First-principles data

PBEsol+DMFT at 600 K with a fixed double counting gives NiCu7 in Fm-3m a magnetic-ion character at the poorer band edge in DMFT, set to 0 if gapless or if a wide band determines the gap of 0.00 %. r2SCAN meta-GGA predicts that ScFe in C2/m has a ΔH_f of -0.09 eV per atom. r2SCAN meta-GGA predicts that a (101) slab of Ni3Pd11Sb2 in Pmmn has an electron work function of 4.75 eV. r2SCAN meta-GGA gives GaMo3O6 in P-1 a volume of 12.6 Å^3/atom. HSE06 hybrid DFT predicts that Fe2GeO5 in Pnnm has a volume of 12.4 Å^3/atom. r2SCAN meta-GGA gives Ba2CuSe3 in P4/nmm a volume of 27.2 Å^3/atom. HSE06 hybrid DFT gives ordered K0.25Na0.5Li0.25Ge0.5Si0.5 in Pnma a calculated VBM–CBM gap of 1.50 eV. r2SCAN meta-GGA gives NiPtF6 in Fm-3m a largest atom-resolved magnetic moment of 1.68 Bohr magnetons, a μ_0M of 0.00 T and a lowest energy among non-FM spin configurations, referenced to FM of -27 meV per magnetic atom. When NiPtF6 (LiSbF6 type, R-3) is measured, the saturation moment per atom is 0.136 μB (4.2 K, magnetization vs 1/H). HSE06 hybrid DFT gives Ag2CdO4 in I4_1/a a calculated VBM–CBM gap of 2.15 eV. r2SCAN meta-GGA gives P3N5 in P21/c a bulk elastic modulus of 80 GPa. When P3N5 (Imm2) is measured, the bulk modulus is 116 GPa (powder, synchrotron XRD in a diamond anvil cell to 32.6 GPa). PBEsol+DMFT at 300 K with a fixed double counting gives NiPd2 in Pnma (double counting: fixed, bands: pbesol, kelvin: 300) a magnetic-ion character at the poorer band edge in DMFT, set to 0 if gapless or if a wide band determines the gap of 0.00 %. r2SCAN+rVV10 gives tetragonal MnCuAs in P4/nmm a largest atom-resolved magnetic moment of 3.91 Bohr magnetons, a μ_0M of 0.00 T, an abs((N_↑ − N_↓)/(N_↑ + N_↓)) at E_F of 0.00 % and a lowest energy among non-FM spin configurations, referenced to FM of -161 meV per magnetic atom. In the lab, MnCuAs (tetragonal Cu2Sb type, P4/nmm) shows an ordered moment of 3.6 μB (film, for Mn, 300 K, neutron diffraction). r2SCAN+rVV10 predicts that FeSc2RuTe6 in Pm (remark: the magnetic order is undecided) has a net magnetization of 0.01 μB per atom. r2SCAN meta-GGA predicts that MnFeAl2 in P4/mmm (without spin polarization) has a ρ of 5.82 g/cm3, a cohesive energy of 3.72 eV per atom and a D(E_F) of 1.558 per eV per atom. r2SCAN+rVV10 predicts that Ge3SiTe5 in Cm has a net magnetization of 0.00 μB per atom. diffusion Monte Carlo on cohesion (with LDA's fixed nodes, against r2SCAN) predicts that MgB2C6 in P2_1/c has a DMC correction to the cohesive energy of -0.10 eV per atom.